Simulation summary

Cd$_4$BeTe$_5$ (#82) was studied in evGW0, where its calculated VBM–CBM gap equals 2.27 eV.
NiPdSi$_2$ (#11) was studied in DFT-r2SCAN, where its calculated VBM–CBM gap equals 0.00 eV.
ZnSO$_4$ (anhydrous zinc sulfate) (#216) was studied in DFT-HSE06, where its calculated VBM–CBM gap equals 6.46 eV.
Within r2SCAN+rVV10, Y$_7$In$_3$O$_2$ (#139) is found to have a calculated VBM–CBM gap of 0.00 eV.
Within DFT-HSE06, SnO (stannous oxide) (#63) is found to have a calculated VBM–CBM gap of 1.76 eV. In the lab, SnO (P4/nmm) shows a band gap of 0.7 eV (indirect, optical absorption).
Within DFT-HSE06, RbSmGeSe4 (P212121) (remark: 4f levels left out) is found to have a calculated VBM–CBM gap of 2.54 eV. As measured, it has a band gap of 2.2 eV.
Within DFT-r2SCAN, MgRuP (Pnma) is found to have a calculated VBM–CBM gap of 0.00 eV.
GeAsSe (#52) was studied in DD-r2SCANH with spin-orbit coupling, where its calculated VBM–CBM gap equals 2.38 eV.